1. Al1 Ga2 Sb3 in C2/m, No. 12, -1% biaxial strain in the (001) plane: PET-OMat-S (machine-learned potential) atomic volume 23.5 Å³ per atom
2. YAlO3 (yttrium orthoaluminate) in R32, No. 155: r2SCAN meta-GGA atomic volume 11.4 Å³ per atom [experiment: YAlO3 (P63/mmc): volume 12.34 Å³/atom (diffraction)]